DFT results

AuI in F-43m; DFT-r2SCAN (remark: doubtful); volume: 33.6 Å^3/atom [observed: AuI (P42/ncm): volume = 32.48 Å³/atom (diffraction)]
HfSiC2 in P-4m2, #115; DFT-PBEsol; compression modulus: 176 GPa
NaCl-type LiI; DFT-PBEsol; shear modulus (VRH average): 15.00 GPa; E_VRH: 36.85 GPa; C11: 42.52 GPa; C12: 12.69 GPa; C44: 15.05 GPa [observed: shear modulus = 10.89 GPa (NaCl structure, polycrystal, 298 K, Voigt-Reuss-Hill average of single-crystal constants, from single-crystal elastic constants), Young's modulus = 27.45 GPa (NaCl structure, polycrystal, 298 K, Voigt-Reuss-Hill average of single-crystal constants, from single-crystal elastic constants), C11 = 29.07 GPa (NaCl structure, single crystal, 298 K, adiabatic, ultrasonic), C12 = 14 GPa (single crystal, 298 K), C44 = 13.5 GPa (single crystal, 298 K)]
rutile OsO2; DFT-PBE; DOS near EF (about ±0.2 eV): 0.463 states/eV per atom